hybrid DFT (HSE06) gives a neutral Li interstitial in BeCdSe2 in I-42d (32-atom cell) a calculated largest gap near EF of 2.674 eV and a calculated highest occupied to lowest unoccupied eigenvalue gap of 0.000 eV.
hybrid DFT (HSE06) predicts that RbKSc2S4 in P-6m2 has a calculated largest gap near EF of 2.852 eV and a calculated highest occupied to lowest unoccupied eigenvalue gap of 2.852 eV.
B1WC predicts that a neutral native lead interstitial in Cs2 F6 Pb1 in P-3m1 (27 atoms/cell) has a calculated largest gap near EF of 2.650 eV and a calculated highest occupied to lowest unoccupied eigenvalue gap of 2.528 eV.
hybrid DFT (HSE06) predicts that a neutral missing gallium atom (site 2 of 6) in Al2 Ga6 N1 P7 in Pm (32 atoms/cell) (remark: doubtful) has a calculated largest gap near EF of 0.943 eV.
DFT (r2SCAN) gives a neutral missing tellurium atom (3-fold site) in Rb2 Sn1 Te4 Zn2 in P-1 (27 atoms/cell) a calculated largest gap near EF of 0.591 eV and a calculated highest occupied to lowest unoccupied eigenvalue gap of 0.591 eV.
hybrid DFT (HSE06) gives a neutral missing indium atom (site 1 of 4) in In4 S3 Te1 in Pm (32 atoms/cell) a calculated largest gap near EF of 1.222 eV and a calculated highest occupied to lowest unoccupied eigenvalue gap of 0.000 eV.
hybrid DFT (HSE06) predicts that N substituting for S in LaSF in P4/nmm (1 in 8) has a calculated largest gap near EF of 2.183 eV, a calculated highest occupied to lowest unoccupied eigenvalue gap of 2.183 eV, a total spin magnetic moment of the cell of 1 μ_B and a maximum spin magnetic moment on a single atom of 0.872 μ_B. Experiment gives undoped LaSF (P4/nmm) an optical gap of 2.8 eV (at an unstated temperature).
hybrid DFT (HSE06) predicts that a neutral missing nitrogen atom in Cl2 Mn1 N2 in C2/m (35 atoms/cell) (remark: not the ground state) has a calculated largest gap near EF of 4.587 eV, a calculated highest occupied to lowest unoccupied eigenvalue gap of 4.587 eV, a total spin magnetic moment of the cell of 38 μ_B and a maximum spin magnetic moment on a single atom of 4.618 μ_B.
DFT (r2SCAN) predicts that Hg3 Se4 Tl2 in C2/c has a calculated largest gap near EF of 1.494 eV and a calculated highest occupied to lowest unoccupied eigenvalue gap of 1.494 eV. Measurements on Hg3 Se4 Tl2 (C2/c) find an optical gap of 1.57 eV (at an unstated temperature).
hybrid DFT (HSE06) predicts that a neutral missing selenium atom in Ca1 Fe1 O1 Se1 in P21 (32 atoms/cell) has a calculated largest gap near EF of 2.032 eV, a calculated highest occupied to lowest unoccupied eigenvalue gap of 2.032 eV, a total spin magnetic moment of the cell of 0.000 μ_B and a maximum spin magnetic moment on a single atom of 3.369 μ_B. In experiments on Ca1 Fe1 O1 Se1 (Pnma), the optical gap is 1.83 eV (taking the gap as indirect, at room temperature, by optical absorption, on a single crystal).
r2SCAN+rVV10 predicts that a neutral missing tellurium atom in Ag1 La1 S2 Sr1 Te1 in Cmcm (36 atoms/cell) has a calculated largest gap near EF of 1.351 eV and a calculated highest occupied to lowest unoccupied eigenvalue gap of 1.351 eV.
mBJ gives a neutral Ga vacancy (site 1 of 3) in Ga5AlN6 in C222 (24-atom cell) (remark: doubtful: the cell, or its vacuum, may be too small for this result) a calculated largest gap near EF of 1.037 eV and a calculated highest occupied to lowest unoccupied eigenvalue gap of 1.037 eV.
hybrid DFT (HSE06) gives As1 Bi1 Te4 Tl2 in P2/m a calculated largest gap near EF of 0.539 eV and a calculated highest occupied to lowest unoccupied eigenvalue gap of 0.539 eV.
vdW-DF-cx predicts that Si substituting for Pb in rock-salt PbSe in Fm-3m (25% Si) has a calculated largest gap near EF of 0.224 eV and a calculated highest occupied to lowest unoccupied eigenvalue gap of 0.224 eV. In experiments on undoped PbSe (halite, Fm-3m), the band gap is 0.26 eV (298 K).
HISS gives Mg3BN3 (magnesium boronitride) in P4/mmm a calculated largest gap near EF of 1.831 eV and a calculated highest occupied to lowest unoccupied eigenvalue gap of 1.831 eV.
B1WC predicts that molybdenum replacing silicon in tetragonal silicon(IV) sulfide (1 out of 8) has a calculated largest gap near EF of 1.431 eV and a calculated highest occupied to lowest unoccupied eigenvalue gap of 1.258 eV.
MN15-L predicts that indium replacing cadmium in As3 Cd2 Cs1 Mg2 in Pmmm (1 out of 8) has a calculated largest gap near EF of 0.607 eV and a calculated highest occupied to lowest unoccupied eigenvalue gap of 0.000 eV.
hybrid DFT (HSE06) predicts that tin replacing phosphorus (site 1 of 2) in ZnP2 (zinc diphosphide) in Pna21 (1 out of 16) (remark: doubtful) has a calculated largest gap near EF of 0.959 eV, a total spin magnetic moment of the cell of 0.000 μ_B and a maximum spin magnetic moment on a single atom of 0.000 μ_B. Measurements on undoped ZnP2 (P41212) find a band gap of 2.18 eV (single crystal, 293 K).
r2SCAN+rVV10 predicts that a neutral native indium interstitial in Cl6 Cs1 In1 K2 in R3 (40 atoms/cell) has a calculated largest gap near EF of 1.598 eV and a calculated highest occupied to lowest unoccupied eigenvalue gap of 0.675 eV.
hybrid DFT (HSE06) predicts that germanium replacing oxygen (site 7 of 9) in Ba2 O9 V3 in P21 (1 out of 18) (remark: doubtful) has a calculated largest gap near EF of 1.434 eV, a calculated highest occupied to lowest unoccupied eigenvalue gap of 1.434 eV, a total spin magnetic moment of the cell of 2 μ_B and a maximum spin magnetic moment on a single atom of 1.730 μ_B.
HISS gives indium replacing lead in O7 Pb1 Ti3 in P21/m (1 out of 4) a calculated largest gap near EF of 3.096 eV, a calculated highest occupied to lowest unoccupied eigenvalue gap of 0.426 eV, a total spin magnetic moment of the cell of 1 μ_B and a maximum spin magnetic moment on a single atom of 0.338 μ_B.
hybrid DFT (HSE06) gives Ag substituting for Cu in Ba2Cu2Cd2S5 in C2/m (1 in 6) a calculated largest gap near EF of 2.111 eV and a calculated highest occupied to lowest unoccupied eigenvalue gap of 2.111 eV. Experiment gives undoped Ba2Cu2Cd2S5 (C2/m) a band gap of 2.21 eV (UV-vis diffuse reflectance).
vdW-DF3-opt1 predicts that palladium replacing sulfur (site 8 of 8) in As1 S2 in P21 (1 out of 16) has a calculated largest gap near EF of 0.801 eV and a calculated highest occupied to lowest unoccupied eigenvalue gap of 0.801 eV.
HISS predicts that a neutral missing boron atom (next to 3 As and 1 Sb) in As1 B6 P2 Sb3 in P3m1 (48 atoms/cell) has a calculated largest gap near EF of 0.222 eV and a calculated highest occupied to lowest unoccupied eigenvalue gap of 0.000 eV.